Simulation summary

VMoO5 (space group P4/n) / revPBE / atomic volume: 17.8 Å³ per atom [expt.: volume = 13.30 Å³/atom (diffraction)]